C40 tungsten silicide by GGA-PBE => atomic volume 13.6 Å^3/atom; vs expt.: WSi2 (I4/mmm): volume 13.48 Å³/atom (diffraction)
Si2CGe (space group #156), (11-20)-oriented surface, d_slab = 6.9 Å by GGA-PBE => mean NN distance 2.006 Å, slab thickness d between the centres of the outermost atoms 6.850 Å, minimum distance between any two atoms 1.832 Å